Calculated properties

We ran DFT (r2SCAN) on RbB₃N₂H₁₂ (space group P2₁/c) and found that its computed direct gap Eg^dir is 6.65 eV.
When Pb₂MnBr₆ (space group C2/m) is calculated with hybrid DFT (HSE06), the computed direct gap Eg^dir is 3.74 eV and the computed band-gap energy (incl. SOC) is 3.14 eV.
We ran GW (G0W0 from r2SCAN) on Mn₃WO₆ (space group R3̄) and found that its computed direct gap Eg^dir is 2.66 eV, its computed band-gap energy (incl. SOC) is 2.40 eV, its magnitude of the valence-band-edge exchange splitting is 0.13 eV, its abs(E_CBM↑ − E_CBM↓) is 0.04 eV, its Z_VBM is 0.71 and its spectral weight of the quasiparticle peak at the CBM is 0.73.
We ran hybrid DFT (HSE06) on NaCaFeAmO₆ (space group F4̄3m) and found that its computed direct gap Eg^dir is 1.87 eV.
We ran hybrid DFT (HSE06) on AuCl₅ (space group Cmcm) and found that its computed direct gap Eg^dir is 1.83 eV, its computed band-gap energy (incl. SOC) is 1.89 eV and its computed smallest same-k valence-to-conduction gap with SOC is 1.89 eV.
When Sr6Bi2AsP (space group P21/c) is calculated with r2SCAN+rVV10, the computed direct gap Eg^dir is 1.02 eV and the computed band-gap energy (incl. SOC) is 0.79 eV.
When TlFe₂SnO₆ (space group P1) is calculated with hybrid DFT (HSE06), the computed direct gap Eg^dir is 0.39 eV.
We ran hybrid DFT (HSE06) on C18H14O (space group P-1) and found that its computed direct gap Eg^dir is 2.61 eV and its computed band-gap energy (incl. SOC) is 2.56 eV.
We ran hybrid DFT (HSE06) on CaO₂ (space group Cmcm) and found that its computed direct gap Eg^dir is 5.02 eV and its computed band-gap energy (incl. SOC) is 4.43 eV.
We ran GW (G0W0 from r2SCAN) on perovskite CaZrS₃ and found that its computed direct gap Eg^dir is 2.29 eV, its Z_VBM is 0.75, its spectral weight of the quasiparticle peak at the CBM is 0.76, its computed band-gap energy (incl. SOC) is 2.28 eV and its computed smallest same-k valence-to-conduction gap with SOC is 2.28 eV.
We ran hybrid DFT (HSE06) on CaGe₂O₅ (space group P1̄) and found that its computed direct gap Eg^dir is 4.66 eV and its computed band-gap energy (incl. SOC) is 4.63 eV.
We ran hybrid DFT (HSE06) on U₂V₂O₁₁ (space group P2₁/c) and found that its computed direct gap Eg^dir is 4.27 eV, its computed band-gap energy (incl. SOC) is 3.94 eV and its computed smallest same-k valence-to-conduction gap with SOC is 3.99 eV.
We ran hybrid DFT (HSE06) on Rb3WF6 (space group P4/mnc) and found that its computed direct gap Eg^dir is 2.55 eV.
We ran DFT (r2SCAN) on CdTcO₄ (space group C2/c) and found that its computed direct gap Eg^dir is 0.66 eV.
When Cs2SrPbBr6 (space group P4/mmm) is calculated with r2SCAN+rVV10, the computed direct gap Eg^dir is 2.57 eV and the computed band-gap energy (incl. SOC) is 1.58 eV.
When SrGaAlS₄ (space group P4/nbm) is calculated with hybrid DFT (HSE06), the computed direct gap Eg^dir is 4.11 eV and the computed band-gap energy (incl. SOC) is 3.74 eV.
We ran hybrid DFT (HSE06) on Rb₂CdU₃S₈ (space group R3m) and found that its computed direct gap Eg^dir is 2.16 eV.
When BaFeN₃ (space group Pmc2₁) is calculated with hybrid DFT (HSE06), the computed direct gap Eg^dir is 1.09 eV.
When CsPbPuCl6 (space group P1) is calculated with r2SCAN+rVV10, the computed direct gap Eg^dir is 1.10 eV and the computed band-gap energy (incl. SOC) is 0.87 eV.
When YBi₂O₄I (space group P4/mmm) is calculated with hybrid DFT (HSE06), the computed direct gap Eg^dir is 2.68 eV, the computed band-gap energy (incl. SOC) is 1.74 eV and the computed smallest same-k valence-to-conduction gap with SOC is 1.97 eV.
We ran hybrid DFT (HSE06) on LiHgI (space group Cmcm) and found that its computed direct gap Eg^dir is 1.75 eV, its computed band-gap energy (incl. SOC) is 1.70 eV and its computed smallest same-k valence-to-conduction gap with SOC is 1.70 eV.
We ran hybrid DFT (HSE06) on ReO3-type MoO₃ (space group Pm3̄m) and found that its computed direct gap Eg^dir is 1.94 eV and its computed band-gap energy (incl. SOC) is 0.77 eV. In the lab, MoO3 (Pnma) shows an optical gap of 3.05 eV (approximate). In the lab, MoO3 (orthorhombic alpha-MoO3, Pnma) shows a smallest direct gap of 3.2 eV (nanostructure, diffuse reflectance spectroscopy).
We ran hybrid DFT (HSE06) on SrMnGe (space group P4/nmm) and found that its computed direct gap Eg^dir is 0.28 eV.
We ran r2SCAN+U+rVV10 on CaMn2Cl6 (space group C2/m) and found that its computed direct gap Eg^dir is 4.42 eV.
When LiSr₂NH₂ (space group Pnma) is calculated with hybrid DFT (HSE06), the computed direct gap Eg^dir is 2.47 eV and the computed band-gap energy (incl. SOC) is 2.37 eV.
We ran hybrid DFT (HSE06) on Ba₂NCl (space group R3̄m) and found that its computed direct gap Eg^dir is 1.89 eV and its computed band-gap energy (incl. SOC) is 1.88 eV.
When Cs2Li2BaBr6 (space group C2/m) is calculated with hybrid DFT (HSE06), the computed direct gap Eg^dir is 5.50 eV and the computed band-gap energy (incl. SOC) is 5.45 eV.
When Tl2TeCl6 (space group Fm-3m) is calculated with GW (G0W0 from r2SCAN), the computed direct gap Eg^dir is 4.23 eV, the Z_VBM is 0.77, the spectral weight of the quasiparticle peak at the CBM is 0.80, the computed band-gap energy (incl. SOC) is 3.87 eV and the computed smallest same-k valence-to-conduction gap with SOC is 4.13 eV.
When beta-Ag₈SnSe₆ is calculated with hybrid DFT (HSE06), the computed direct gap Eg^dir is 0.83 eV, the computed band-gap energy (incl. SOC) is 0.80 eV and the computed smallest same-k valence-to-conduction gap with SOC is 0.80 eV. Experiment gives Ag8SnSe6 (Pmn21) a band gap of 0.83 eV (optical absorption edge) and a band gap of 0.8 eV (powder, optical absorption).
When BaCe₂PdS₅ (space group I4/mcm) is calculated with hybrid DFT (HSE06), the computed direct gap Eg^dir is 0.48 eV, the computed band-gap energy (incl. SOC) is 0.37 eV and the computed smallest same-k valence-to-conduction gap with SOC is 0.42 eV.
When NaLiUBr6 (space group P-31c) is calculated with hybrid DFT (HSE06), the computed direct gap Eg^dir is 3.14 eV.
When Cs₃Ce₃ThSe₈ (space group R3̄m) is calculated with r2SCAN+rVV10, the computed direct gap Eg^dir is 0.92 eV and the computed band-gap energy (incl. SOC) is 0.87 eV.